crystal; space group; functional; result; measured
paraelectric PbBi2Ta2O9; -; r²SCAN; "density-of-states mass of the electrons 0.52 mₑ; electron mass in the lightest direction 0.39 mₑ; electron mass in the heaviest direction 1.00 mₑ; electrons' distance to the next band at their edge 0.18 eV; density-of-states mass of the holes 2.49 mₑ; hole mass in the lightest direction 0.59 mₑ"; -
O6 Te1 Tl2; P321; r²SCAN+rVV10; "density-of-states mass of the electrons 0.15 mₑ; electron mass in the lightest direction 0.15 mₑ; electron mass in the heaviest direction 0.15 mₑ; electrons' distance to the next band at their edge 3.77 eV; density-of-states mass of the holes 3.81 mₑ; hole mass in the lightest direction 2.82 mₑ"; -
Br3 Sb1; R3c; r²SCAN+D3; "density-of-states mass of the electrons 3.433 mₑ; electron mass in the lightest direction 0.732 mₑ; electron mass in the heaviest direction 0.925 mₑ; electrons' distance to the next band at their edge 0.56 eV; density-of-states mass of the holes 0.582 mₑ; hole mass in the lightest direction 0.607 mₑ"; -
Li1 Lu1 Ni1 Sn1; F-43m; r²SCAN+rVV10; "density-of-states mass of the electrons 4.20 mₑ; electron mass in the lightest direction 0.73 mₑ; electron mass in the heaviest direction 0.73 mₑ; electrons' distance to the next band at their edge 1.91 eV; density-of-states mass of the holes 1.69 mₑ; hole mass in the lightest direction 0.30 mₑ"; -
In2 S4 Zn1; P63mc; r²SCAN+rVV10; "density-of-states mass of the electrons 0.17 mₑ; electron mass in the lightest direction 0.17 mₑ; electron mass in the heaviest direction 0.19 mₑ; electrons' distance to the next band at their edge 0.58 eV; density-of-states mass of the holes 2.38 mₑ; hole mass in the lightest direction 0.54 mₑ"; -
2H-MoSe2; -; r²SCAN+D4; "density-of-states mass of the electrons 3.56 mₑ; electrons' least distance to the next band, among the states near their edge 0.00 eV; electron mass in the lightest direction 0.62 mₑ; electron mass in the heaviest direction 1.27 mₑ; electrons' distance to the next band at their edge 0.69 eV; density-of-states mass of the holes 0.91 mₑ"; MoSe2 (P63/mmc): electron mass 0.8 m_e (monolayer)
AgBr; Cmcm; r²SCAN+rVV10; "density-of-states mass of the electrons 0.22 mₑ; electron mass in the lightest direction 0.21 mₑ; electron mass in the heaviest direction 0.24 mₑ; electrons' distance to the next band at their edge 2.04 eV; density-of-states mass of the holes 3.71 mₑ; hole mass in the lightest direction 0.47 mₑ"; "AgBr (Fm-3m): electron mass 0.29 m_e (polaron), hole mass 1.71 m_e (single crystal, polaron mass; one of two values from band anisotropy, cyclotron resonance)"
Au1 Cl6 Cs2 Sb1; Fm-3m; r²SCAN+rVV10; "density-of-states mass of the electrons 0.70 mₑ; electron mass in the lightest direction 0.28 mₑ; electron mass in the heaviest direction 0.28 mₑ; electrons' distance to the next band at their edge 2.98 eV; density-of-states mass of the holes 0.93 mₑ; hole mass in the lightest direction 0.31 mₑ"; -
defect chalcopyrite CdGa2Se4; -; r²SCAN+D4; "density-of-states mass of the electrons 0.18 mₑ; electrons' least distance to the next band, among the states near their edge 1.34 eV; electron mass in the lightest direction 0.16 mₑ; electron mass in the heaviest direction 0.23 mₑ; electrons' distance to the next band at their edge 1.46 eV; density-of-states mass of the holes 2.14 mₑ"; electron mass 0.14 m_e (single crystal, 13 K, analysis of measured exciton spectra)
Ag1 Au1 Br2; Pccm; r²SCAN; "density-of-states mass of the electrons 0.47 mₑ; electron mass in the lightest direction 0.28 mₑ; electron mass in the heaviest direction 0.88 mₑ; electrons' distance to the next band at their edge 0.90 eV; density-of-states mass of the holes 0.57 mₑ; hole mass in the lightest direction 0.25 mₑ"; -
malayaite (CaSnSiO5); -; r²SCAN; "density-of-states mass of the electrons 0.44 mₑ; electron mass in the lightest direction 0.41 mₑ; electron mass in the heaviest direction 0.47 mₑ; electrons' distance to the next band at their edge 2.72 eV; density-of-states mass of the holes 6.78 mₑ; hole mass in the lightest direction 1.34 mₑ"; -
Hg1 Li2 O2; I4/mmm; r²SCAN+rVV10; "density-of-states mass of the electrons 4.46 mₑ; electron mass in the lightest direction 0.69 mₑ; electron mass in the heaviest direction 45.15 mₑ; electrons' distance to the next band at their edge 1.98 eV; density-of-states mass of the holes 3.77 mₑ; hole mass in the lightest direction 0.97 mₑ"; -